Simulation summary

When scheelite-type sodium bismuth tungstate (I-4, no. 82) is calculated with DFT-HSE06, the calculated Eg (direct) is 4.70 eV and the calculated band gap in the presence of spin-orbit coupling is 3.60 eV. In experiments on NaBiW2O8 (alloy, I41/a), the band gap is 3.5 eV (300 K, optical transmission) and the band gap is 3.6 eV (10 K, optical transmission).

We ran r²SCANh on orthorhombic Rb4Hf4Ge3O16 (Pba2, no. 32) and found that its calculated Eg (direct) is 4.92 eV, its crystallographic density Dx is 4.62 g/cm3 and its energy relative to competing phases is 31 meV per atom.

When orthorhombic CaRu2H6 (Pnma, no. 62) is calculated with DFT-HSE06, the calculated Eg (direct) is 1.78 eV.

We ran r²SCAN+U on triclinic Hf2MoO6 (P-1, no. 2) and found that its calculated Eg (direct) is 1.57 eV.

We ran DFT-HSE06 on CsPaO3 (Pm-3m) and found that its calculated Eg (direct) is 4.95 eV, its crystallographic density Dx is 7.97 g/cm3 and its energy relative to competing phases is 35 meV per atom.

We ran r²SCAN+U on rhombohedral CsTi2V3O12 (R-3c, no. 167) and found that its calculated Eg (direct) is 2.85 eV.

We ran DFT-r2SCAN on LaBiO2Se (Cmcm) and found that its calculated Eg (direct) is 2.41 eV and its calculated band gap in the presence of spin-orbit coupling is 2.03 eV.

We ran DFT-HSE06 on NaGa2(N3)N2 (Cmc21) and found that its calculated Eg (direct) is 3.23 eV.

When monoclinic Sn3Ge4Si (C2, no. 5) is calculated with DFT-HSE06, the calculated Eg (direct) is 0.56 eV.

We ran DFT-HSE06 on Hf4GeSe9 (R-3m) and found that its calculated Eg (direct) is 1.37 eV.

When tetragonal MgAs2P2 (P41212, no. 92) is calculated with DFT-HSE06, the calculated Eg (direct) is 1.97 eV.

We ran DFT-HSE06 on orthorhombic TiGe3O8 (Cmmm, no. 65) and found that its calculated Eg (direct) is 3.78 eV, its calculated band gap in the presence of spin-orbit coupling is 3.54 eV, its crystallographic density Dx is 5.71 g/cm3 and its energy relative to competing phases is 33 meV per atom.

When rhombohedral TlHg3Cd3SnSb3Se12 (R3, no. 146) is calculated with DFT-HSE06, the calculated Eg (direct) is 2.39 eV.

We ran DFT-HSE06 on orthorhombic KCaH3 (Pnma, no. 62) and found that its calculated Eg (direct) is 4.52 eV.

When LiBiS2 (Fd-3m) is calculated with DFT-r2SCAN, the calculated Eg (direct) is 2.37 eV.

We ran DFT-HSE06 on AlB2N3 (Imm2) and found that its calculated Eg (direct) is 4.69 eV, its crystallographic density Dx is 3.49 g/cm3 and its energy relative to competing phases is 274 meV per atom.

We ran DFT-HSE06 on monoclinic Sr2Sb2O5 (P21/m, no. 11) and found that its calculated Eg (direct) is 3.22 eV and its calculated band gap in the presence of spin-orbit coupling is 3.08 eV.

When ilmenite-type TlSbO3 is calculated with HSE06+D3, the calculated Eg (direct) is 3.60 eV, the crystallographic density Dx is 7.28 g/cm3 and the energy relative to competing phases is -86 meV per atom.

When hexagonal BN (boron nitride) (P63/mmc, no. 194) is calculated with DFT-HSE06, the calculated Eg (direct) is 6.08 eV. As measured, BN (hexagonal (h-BN), P63/mmc) has a smallest direct gap of 6.4 eV (film, 300 K, photocurrent spectroscopy).

When orthorhombic MgFe2PdO6 (Pna21, no. 33) is calculated with r²SCAN+U, the calculated Eg (direct) is 1.57 eV.

We ran DFT-HSE06 on monoclinic SrAl2O4 (strontium aluminate) (C2, no. 5) and found that its calculated Eg (direct) is 6.12 eV. Measurements on SrAl2O4 (P21) find a band gap of 6.5 eV.

When triclinic Cr4Ti5GeO18 (P-1, no. 2) is calculated with HSEsol, the calculated Eg (direct) is 3.36 eV, the calculated band gap in the presence of spin-orbit coupling is 3.34 eV, the crystallographic density Dx is 4.87 g/cm3 and the energy relative to competing phases is 25 meV per atom.

We ran DFT-HSE06 on orthorhombic WO2 (Pnma) and found that its calculated Eg (direct) is 1.67 eV and its crystallographic density Dx is 11.06 g/cm3. As measured, WO2 (MoO2 type, monoclinic, P21/c) has a density of 10.82 g/cm³ (X-ray).

When trigonal GdSbSiO6 (P312, no. 149) is calculated with DFT-HSE06, the calculated Eg (direct) is 6.02 eV and the calculated band gap in the presence of spin-orbit coupling is 5.74 eV.

We ran r²SCANh on monoclinic In2Si2O7 (indium disilicate) (P21/c, no. 14) and found that its calculated Eg (direct) is 4.60 eV, its crystallographic density Dx is 5.10 g/cm3 and its energy relative to competing phases is -25 meV per atom. In the lab, In2Si2O7 (C2/m) shows a density of 5112 kg/m³.

We ran DFT-HSE06 on trigonal K2SnSbCl (P3m1, no. 156) and found that its calculated Eg (direct) is 1.66 eV.

We ran DFT-HSE06 on cubic La3Cu3Bi2Sb2 (I213, no. 199) and found that its calculated Eg (direct) is 0.58 eV.

We ran DFT-HSE06 on tetragonal CuMg2AlTe4 (I-42m, no. 121) and found that its calculated Eg (direct) is 2.53 eV, its calculated band gap in the presence of spin-orbit coupling is 2.31 eV, its crystallographic density Dx is 4.40 g/cm3 and its energy relative to competing phases is 19 meV per atom.

When CeNiPb (F-43m) is calculated with DFT-r2SCAN, the calculated Eg (direct) is 0.31 eV.

When Na2CdGeSe4 (I-4) is calculated with DFT-HSE06, the calculated Eg (direct) is 2.50 eV and the calculated band gap in the presence of spin-orbit coupling is 2.45 eV.

We ran DFT-HSE06 on tetragonal GaAs (gallium arsenide) (P42/mnm, no. 136) and found that its calculated Eg (direct) is 1.49 eV. As measured, GaAs (F-43m) has a band gap of 1.4 eV (300 K).

When tetragonal TlTaO3 (P41212, no. 92) is calculated with DFT-HSE06, the calculated Eg (direct) is 1.68 eV.